Simulation summary

* Ba1 Ca1 Hf2 O6 (space group P4/mmm, No. 123): HSE06@PBE calculated E_gap 5.4 eV
* In1 S3 Sc1, two-dimensional crystal: r2SCAN+SOC calculated direct band gap 2.919 eV
* hcp Ti: DFT-PBEsol bulk elastic modulus 119 GPa; vs expt.: bulk modulus = 104 GPa (293 K)
* AlIn3SbP3 (space group R3m): PBE+D3 formation energy per atom -0.3 eV atom⁻¹
* S7 Se1 Sn3 Ti1 (space group P3m1, No. 156): LAK directionally averaged hole effective mass (harmonic mean) 0.247 m₀
* Hg2 Nb2 Ni1 O8 (space group C2/c, No. 15): DFT (r2SCAN) total magnetic moment per atom 0.2 μ_B/atom
* β-Co: DFT (LDA) bulk elastic modulus 270 GPa; vs expt.: bulk modulus = 182 GPa (300 K)
* S2 Se1 Ti3 (space group Cm, No. 8), [100] axis strained by +1.6%, remaining dimensions unchanged: DFT-PBEsol nearest-neighbor distance averaged over all atoms 2.460 Å, minimum first-shell coordination distance d_min of S 2.423 Å, maximum distance from S to its first-shell neighbors 2.543 Å